First-principles data

When CaCuGe2Ru in I-4m2 is calculated with HISS (remark: without LO-TO splitting), the highest optical phonon frequency at Γ is 253 cm^-1.
In the lab, unstrained CSi (3-layer polytype, F-43m) shows a highest zone-centre phonon of 795 cm⁻¹ (Raman). We ran r²SCAN on CSi in P4_2/mnm (-2% uniaxial strain along [100]) (remark: without LO-TO splitting) and found that its highest optical phonon frequency at Γ is 938 cm^-1.
When GaInPSb in R3m is calculated with PBEsol (remark: without LO-TO splitting), the highest optical phonon frequency at Γ is 337 cm^-1.
We ran CAM-B3LYP on Ag2CO3 in P21/m (at 7.5 GPa) (remark: without LO-TO splitting) and found that its highest optical phonon frequency at Γ is 1617 cm^-1.
When Ir5Pt3 in P4/mmm (at 7.5 GPa) is calculated with r²SCAN (remark: without LO-TO splitting), the highest optical phonon frequency at Γ is 207 cm^-1.
When AlRbTe2 in I4/mcm is calculated with r²SCAN (remark: without LO-TO splitting), the highest optical phonon frequency at Γ is 344 cm^-1.
We ran HISS on Rh2AuAl in P4/mmm (remark: without LO-TO splitting) and found that its highest optical phonon frequency at Γ is 256 cm^-1.
We ran PET-MAD-S 1.6 (machine-learned potential) on CNbW in P-3m1 (remark: without LO-TO splitting) and found that its highest optical phonon frequency at Γ is 621 cm^-1.